cubic perovskite SRO, 5 GPa
functional: DFT-HSE06
net magnetization: 0.40 μB per atom
experiment: SrRuO3 (orthorhombic distorted perovskite (GdFeO3 type), Pnma) at ambient pressure: saturation moment per atom 0.28 μB (high-field magnetization)

monoclinic ordered Ge0.3Si0.7 in Cm
functional: SevenNet-0 (machine-learned potential)
remark: without LO-TO splitting
highest Γ-point phonon frequency: 400 1/cm
experiment: Ge0.3Si0.7 (alloy, Fd-3m): highest zone-centre phonon 499 cm⁻¹ (film, Raman)

trigonal Li2HfN2 in P-3m1
functional: DFT (LDA)
theoretical energy gap: 1.72 eV

trigonal Ta2CoCuSn2 in P3m1
functional: DFT-PBE
mean atomic volume: 17.3 Å3/atom